Simulation summary

| formula | space group | case | functional | result | experiment |
|---|---|---|---|---|---|
| Sc2InGaO6 | R3 | - | MACE-MPA-0 (machine-learned potential) | V/N 11.8 Å3/atom | - |
| MgZn4O5 | I-4 | (100) surface, 10.8 Å film | r2SCAN meta-GGA | E_vac − E_CBM 4.58 eV | Zn0.8Mg0.2O (P63mc): electron affinity = 3.7 eV (film, UPS and UV-vis Tauc gap) |